Calculations on Fe3Al (Fm-3m) (-3.6% uniaxial strain along [111]) with DFT (LDA) yield a magnetic moment of 0.77 μ_B/atom. Experiment gives unstrained Fe3Al (Fm-3m) a saturation moment per atom of 1.3 μB. Calculations on MnFe6Co (Pmm2, No. 25) with DFT (PBEsol) yield a magnetic moment of 2.00 μ_B/atom. With hybrid DFT (HSE06), we obtain for MnPt6Ni (P4/mmm) a magnetic moment of 0.79 μ_B/atom. With DFT (r2SCAN), we obtain for Fe6GaGe (P-6m2, No. 187) (-2% biaxial strain in the (0001) plane) a magnetic moment of 1.83 μ_B/atom. Calculations on SrNi3O4 (Cmmm) (on the lattice of SrCu3O4) with PBEsol+U yield a magnetic moment of 0.25 μ_B/atom. With rVV10, we obtain for MnPt2PdCo2 (P4mm, No. 99) a magnetic moment of 1.15 μ_B/atom. Calculations on Mn5Ga2Al (I4/mmm, No. 139) with hybrid DFT (HSE06) (remark: not the ground state) yield a magnetic moment of 2.05 μ_B/atom. With MGGAC, we obtain for VFeNi4 (Cmmm) (remark: doubtful) a magnetic moment of 0.02 μ_B/atom. Calculations on LaFe2Ga (P63/mmc) with LAK yield a magnetic moment of 1.16 μ_B/atom. With DFT (PBEsol), we obtain for Fe3Ni2 (P4/mmm) a magnetic moment of 1.69 μ_B/atom. In experiments on Fe0.6Ni0.4 (alloy, Fm-3m), the saturation moment per atom is 1.673 μB (5 K, SQUID magnetometry). Calculations on Cu2CoSnS4 (I-42m) with DFT (PBEsol) (remark: not the ground state) yield a magnetic moment of 0.33 μ_B/atom. With DFT (PBEsol), we obtain for Y4Rh2Co2BC (I4/mmm, No. 139) (-1% uniaxial strain along [001]) a magnetic moment of 0.05 μ_B/atom. Calculations on FeCo15Ni4 (P4/mmm) with DFT (PBEsol) yield a magnetic moment of 1.46 μ_B/atom. With DFT (PBEsol), we obtain for MnCo2Ge (Fm-3m) (-1.6% biaxial strain in the (001) plane) a magnetic moment of 1.25 μ_B/atom. Experimentally, unstrained MnCo2Ge (L21, Fm-3m) has a saturation moment per atom of 1.28 μB (spontaneous magnetisation at 4.2 or 5 K). Calculations on CrCoPt6 (P4mm, No. 99) (+1% biaxial strain in the (001) plane) with DFT (r2SCAN) yield a magnetic moment of 0.00 μ_B/atom. With OFR2, we obtain for Ti3Cu4 (I4/mmm, No. 139) (-1.2% biaxial strain in the (001) plane) a magnetic moment of 0.06 μ_B/atom. With BEEF-vdW, we obtain for UPdGa (P-62m, No. 189) a magnetic moment of 0.81 μ_B/atom. With DFT (r2SCAN), we obtain for Li14Mn2O9 (P-3, No. 147) (+2% biaxial strain in the (0001) plane) a magnetic moment of 0.40 μ_B/atom. With OFR2, we obtain for RuNi6Cu (P4/mmm, No. 123) a magnetic moment of 0.37 μ_B/atom. Calculations on Cr3Te2Se2 (C2/m) (spins alternating (010) planes) with hybrid DFT (HSE06) yield a magnetic moment of 0.00 μ_B/atom. With DFT (PBEsol), we obtain for CrMn2Pd (Fm-3m, No. 225) (remark: doubtful) a magnetic moment of 1.18 μ_B/atom. With SOGGA11, we obtain for MnPt4Zn (P4/mmm) (remark: not the ground state) a magnetic moment of 0.69 μ_B/atom. Calculations on Np3Tl (Pm-3m, No. 221) with PBEsol+SOC yield a magnetic moment of 2.58 μ_B/atom. With DFT (r2SCAN), we obtain for MnPt2Co3 (C2/m) (+1.5% uniaxial strain along [010]) a magnetic moment of 1.76 μ_B/atom. Calculations on LaCo (P63/mmc, No. 194) (+1% biaxial strain in the (0001) plane) with DFT (r2SCAN) (remark: doubtful) yield a magnetic moment of 0.30 μ_B/atom. Calculations on Ti5Mo4Co (P4/mmm) with vdW-DF-C09 yield a magnetic moment of 0.02 μ_B/atom. Calculations on CaRuNi3O8 (R-3m, No. 166) (on the lattice of BaRuNi3O8) with DFT (r2SCAN) yield a magnetic moment of 0.45 μ_B/atom. With DFT (PBEsol), we obtain for Ta2FeCo2 (Immm, No. 71) a magnetic moment of 0.36 μ_B/atom. With DFT (PBEsol), we obtain for RhCo4Ni (P3m1, No. 156) a magnetic moment of 1.33 μ_B/atom. With optB88-vdW, we obtain for LaYMn4Si4 (Cmmm, No. 65) a magnetic moment of 0.71 μ_B/atom. With DFT (r2SCAN), we obtain for Cu2CoGaSe4 (I-42m, No. 121) a magnetic moment of 0.29 μ_B/atom. With DFT (LDA), we obtain for Cr3NbHf2N6 (P3m1, No. 156) a magnetic moment of 0.55 μ_B/atom.